crystal & space group & case & theory & remark & result & expt. \\
\hline
Hg2Cd3Se3Te2 & R3m & - & r²SCAN & - & atomic volume 31.6 Å³/atom & - \\
monoclinic HgCu$_2$GeSe$_3$Te & Cm, #8 & - & HSE & doubtful & calculated bandgap 0.45 eV & - \\
Cd6Zn2Se5Te3 & P3m1 & - & r²SCAN & - & calculated minimum vertical band gap 0.484 eV & - \\
monoclinic C$_2$H$_8$CaN$_2$O$_4$Te$_2$ & P2$_1$/c, #14 & under 8 GPa pressure & r2SCAN+rVV10 & - & calculated minimum vertical band gap 3.218 eV & - \\
triclinic C$_4$Br$_4$S$_3$ & P$\bar{1}$, #2 & under 1 GPa pressure & HSE06+D3 & - & calculated bandgap 2.53 eV & - \\
cubic Cu$_3$Ge (copper germanide) & Pm$\bar{3}$m, #221 & under 9 GPa pressure & r²SCAN & - & atomic volume 11.8 Å³/atom & - \\
NbW3SSe7 & P3m1 & - & optB88-vdW & - & average DOS within approximately ±0.4 eV of the Fermi level 0.232 states/eV per atom & - \\
rhombohedral Ge$_3$Pb$_4$C$_3$ & R3m, #160 & - & PET-MAD-S 1.6 (machine-learned potential) & - & formation energy from the elements 0.73 eV atom⁻¹ & - \\
rhombohedral SiNH$_6$F & R3m, #160 & under 1 GPa pressure & HSE06+D3 & doubtful: two programs disagree under rev-vdW-DF2 & c 14.79 angstrom; shortest H–X distance (X in the first shell) 1.051 angstrom & - \\
triclinic ordered InTe$_{0.25}$Se$_{0.25}$S$_{0.5}$ & P1 & - & MACE-MPA-0+D3(BJ) (machine-learned potential) & - & atomic volume 29.9 Å³/atom & - \\
rhombohedral intermetallic CoNi$_3$Ag$_4$ & R3m, #160 & - & MACE-MPA-0 (machine-learned potential) & - & Hill-averaged shear modulus G$_H$ 45.53 GPa; Young's modulus (Voigt–Reuss–Hill average) 121.6 GPa; elastic stiffness constant C$_{11}$ 215.8 GPa; elastic stiffness constant C$_{12}$ 105.8 GPa; elastic stiffness constant C$_{13}$ 69.57 GPa; elastic stiffness constant C$_{33}$ 195.2 GPa & - \\
Ga & R-3m & -2.25% biaxial strain in the (0001) plane & GGA-PBEsol & - & atomic volume 21.2 Å³/atom & unstrained Ga (Cmcm): volume 18.63 Å³/atom (220 K, diffraction) \\
cubic MgV$_2$S$_4$ (magnesium vanadium sulfide) & Fd$\bar{3}$m, #227 & - & r²SCAN & - & mass density 3.162 g/cm^3; average nearest-neighbor distance 2.419 angstrom; a-axis length 10.22 angstrom; ⟨d⟩ from the S site to its 4 NNs 2.439 angstrom & - \\
rhombohedral SbCr$_2$AlO$_6$ & R3, #146 & - & HSEsol & - & elastic stiffness constant C$_{44}$ 105.6 GPa; max. atomic spin moment m$_s$ 2.599 Bohr magnetons; Poisson's ratio from the Hill-averaged bulk and shear moduli 0.311; polycrystalline P-wave velocity 7.686 km s⁻¹; polycrystalline transverse sound velocity 4.021 km s⁻¹; Θ$_D$ (elastic) 617.2 K & - \\
rhombohedral YGa$_6$As$_7$ (yttrium gallium arsenide) & R3m, #160 & - & vdW-DF-C09 & - & calculated bandgap 0.33 eV & - \\
tetragonal Mg$_3$Cd$_2$ZnSe$_6$ (magnesium cadmium zinc selenide) & P$\bar{4}$m2, #115 & - & LDA & - & direction-averaged hole mass m$_h$ (harmonic mean) 0.349 m₀ & - \\
trigonal CuNb$_2$CS$_2$ & P3m1, #156 & - & OFR2 & - & atomic volume 14.5 Å³/atom & - \\
hexagonal Mg$_2$In$_2$O$_5$ (magnesium indium oxide) & P6$_3$/mmc, #194 & - & MACE-MPA-0 (machine-learned potential) & - & B$_0$ 122 GPa & - \\
cubic Ga$_2$V$_{12}$SiGe & Fm$\bar{3}$, #202 & - & vdW-DF2 & - & average DOS within approximately ±0.4 eV of the Fermi level 1.406 states/eV per atom & - \\
orthorhombic CdPbMg$_2$O$_4$ (cadmium lead magnesium oxide) & Pmm2, #25 & - & HSE & - & calculated bandgap 2.15 eV & - \\
monoclinic FeNi$_2$Se$_4$ (iron nickel selenide) & C2/m, #12 & parallel (FM) spin order & r²SCAN & doubtful: it relaxed to a cell whose proportions differ from the given one's by over 8% & calculated bandgap 0.00 eV & FeNi2Se4 (C2/m): band gap 0 eV (metallic, no gap) \\
cubic La$_3$NiO (lanthanum nickel oxide) & Pm$\bar{3}$m, #221 & - & MACE-MPA-0 (machine-learned potential) & - & atomic volume 24.5 Å³/atom & - \\
tetragonal Ga$_2$InZn$_3$Ru$_8$Ti$_2$ & I4/mmm, #139 & - & GGA-PBEsol & - & atomic volume 13.8 Å³/atom & - \\
rhombohedral intermetallic Sr$_2$CuGa & R3m, #160 & - & GGA-PBEsol & - & formation energy from the elements -0.24 eV atom⁻¹ & - \\
monoclinic Al$_4$GaBP$_6$ & Cm, #8 & +3% [010] uniaxial strain, lateral dimensions fixed & MS0 & - & calculated minimum vertical band gap 1.692 eV & - \\
orthorhombic Sc$_5$SbTe$_4$ & Immm, #71 & in the Sc$_5$AsTe$_4$ lattice & r²SCAN & - & average nearest-neighbor distance 2.883 angstrom; ⟨d⟩ from the Sb site to its 6 NNs 2.870 angstrom & - \\
orthorhombic MoPtSi (molybdenum platinum silicide) & Cmmm, #65 & - & HSE & - & average DOS within approximately ±0.2 eV of the Fermi level 0.335 states/eV per atom & - \\
wurtzite BeO & P63mc & - & r²SCAN & - & calculated bandgap 8.53 eV & band gap 10.4 eV \\
orthorhombic MgCdCo$_2$O$_4$ (magnesium cadmium cobalt oxide) & Cmmm, #65 & - & GGA-PBEsol & - & average DOS within approximately ±0.2 eV of the Fermi level 1.076 states/eV per atom; near-E$_F$ spin polarization -76.08 %; max. atomic spin moment m$_s$ 2.452 Bohr magnetons & - \\
tetragonal Ag$_2$MgSiSe$_4$ & I$\bar{4}$2m, #121 & - & PET-OMat-S (machine-learned potential) & - & formation energy from the elements -0.51 eV atom⁻¹ & - \\
monoclinic MnCu$_2$SiS$_3$Se & Cm, #8 & under 2.5 GPa pressure & rSCAN & - & magnetic moment 0.62 Bohr magnetons per atom & - \\
Ag5F4I & I4/m & +0.75% biaxial strain in the (001) plane & r²SCAN & - & E$_{strain}$ 0.558 meV/atom; mean in-plane normal stress in the tension-positive convention 0.932 GPa & - \\